[SevenNet-0 (machine-learned potential)] LaYCu2Se4 (P-3m1): volume per atom = 31 Å^3/atom
[PET-OMat-S (machine-learned potential)] RhPt (I4_1/amd): volume per atom = 15 Å^3/atom
[HSE] Zn6PbS6Se (R3m), using the Zn6HgS6Se cell parameters: theoretical direct band gap = 1.891 eV
[r²SCAN] Ba3MgO (Pm-3m): lowest zone-center optical phonon frequency (negative if imaginary) = 46.74 cm⁻¹
[mTASK] LiTiRhPb (F-43m) (remark: doubtful): electron effective mass = 6.91 mₑ
[MN12-SX] half-Heusler MgPtSb: density of states within about 0.4 eV of the Fermi energy = 0.329 states/eV per atom
[r²SCAN] BaMnGa2Ge (P4/mmm), (100) biaxial strain, ε = -1.2%: theoretical electronic band gap = 0.0 eV
[Tersoff (force field)] Ge3Si7 (Imm2), +1% uniaxial strain along [010]: volume per atom = 21 Å^3/atom
[LAK] MoCo3 (Pm-3m) (remark: doubtful): volume per atom = 13 Å^3/atom [expt.: MoCo3 (P63/mmc): volume = 11.69 Å³/atom (diffraction)]
[DD-PBE0] NaYIn2Cl6 (R3), using the NaScIn2Cl6 cell parameters: theoretical direct band gap = 5.276 eV
[HSE] ZrPd2Cu (I4/mmm), using the ZrPd2Au cell parameters: theoretical electronic band gap = 0.0 eV
[GW (G0W0 from HSE06)] ScIn2N3 (P-3m1), (0001) biaxial strain, ε = -1.5%: theoretical direct band gap = 2.344 eV
[HSE] Y2ZnAl (P4/mmm): density of states within about 0.2 eV of the Fermi energy = 0.454 states/eV per atom, average band velocity magnitude at EF = 4.855 10⁵ m/s, GH = 45.31 GPa, VRH Young's modulus = 110.0 GPa, elastic stiffness coefficient c11 = 97.83 GPa, elastic stiffness coefficient c12 = 44.39 GPa
[optB86b-vdW] ZrMoW2N2 (Amm2): density of states within about 0.2 eV of the Fermi energy = 0.621 states/eV per atom
[LDA] ordered Mg0.25Cd0.75S0.75Se0.25 (P3m1), 4 GPa: volume per atom = 23 Å^3/atom
[SG4] LuFClI (R3m): theoretical direct band gap = 2.895 eV
[HSE12] ordered Al0.5In0.5Ni (P6_3/mmc): theoretical electronic band gap = 0.0 eV
[r²SCAN] Ti3NbN4 (I4/mmm): ΔHf = -1.7 eV atom⁻¹
[PET-MAD-S 1.6 (machine-learned potential)] NaAuTe (F-43m): ΔHf = -0.5 eV atom⁻¹
[DD-r2SCANH] CsAuSe3 (C2/c), [001]–[010] shear strain: +3.6%: theoretical direct band gap = 1.992 eV
[HSE] TiNiSi2 (Pmn21) (remark: doubtful: it includes the strain energy of another functional's geometry): ΔHf = -0.6 eV atom⁻¹
[GGA-PBEsol] Ta2CrMn2Re (C2/m): magnetization M = 0.4 μB/atom
[GGA-PBEsol] β-cristobalite SiO2 (I-42d), +4.5% equibiaxial strain in (110), other strain components zero (remark: without LO-TO splitting): maximum zone-center phonon frequency (no LO-TO splitting) = 1126 cm⁻¹ [expt.: unstrained SiO2 (P42/mnm): highest zone-centre phonon = 966.2 cm⁻¹ (Raman)]
[HSE] Sr2SnO4 (P2_1/m): theoretical electronic band gap = 4.2 eV [expt.: Sr2SnO4 (Cmce): optical gap = 4.6 eV (roughly, at an unstated temperature, by optical absorption)]